First-principles data

Compound	Symmetry	Case	lab value	Theory	Atomic volume [Å3/atom]
AgSnBi	I4mm	-	-	BEEF-vdW	26.8
Zn2Ge2PAs3	Fmm2	-	-	r2SCAN meta-GGA	21.8
CrNi6Sb	P4/mmm	-	-	MACE-MPA-0 (machine-learned potential)	12.1
bismuth oxyselenide	I4/mmm	-	volume = 18.49 Å³/atom (diffraction)	GGA-PBEsol	18.3
PbAg2AlSe4	I222	-	-	r²SCAN-L	24.7
GaAlPAs	Pmm2	(100)-plane biaxial strain: +1.5%	-	GGA-PBEsol	22.0
BaOsF6	R-3m	P = 5 GPa	-	r2SCAN meta-GGA	13.8
Fe3Co2	P-3m1	(0001)-plane biaxial strain: -4.5%	-	MEAM (force field)	12.2
Pd3Ni3GeSi5	P4mm	-	-	GGA-PBEsol	12.9
C18H12Br4	P-1	P = 8 GPa	-	rev-vdW-DF2	9.5
CuZnInO3	P3m1	-	-	r²SCAN+D3(BJ)	11.1
hcp molybdenum	-	-	Mo (Im-3m): volume = 15.58 Å³/atom (diffraction)	MACE-MPA-0 (machine-learned potential)	16.2
D1a WNi4	-	-	volume = 11.67 Å³/atom (diffraction)	PET-OMat-S (machine-learned potential)	11.7
LaAuSeSO8	P3m1	-	-	GGA-PBEsol	15.8
double perovskite strontium aluminum niobate	-	(001)-plane biaxial strain: +3%	-	PET-OMat-S (machine-learned potential)	12.7
Hf5Ag3	P4/mmm	-	-	r2SCAN meta-GGA	20.1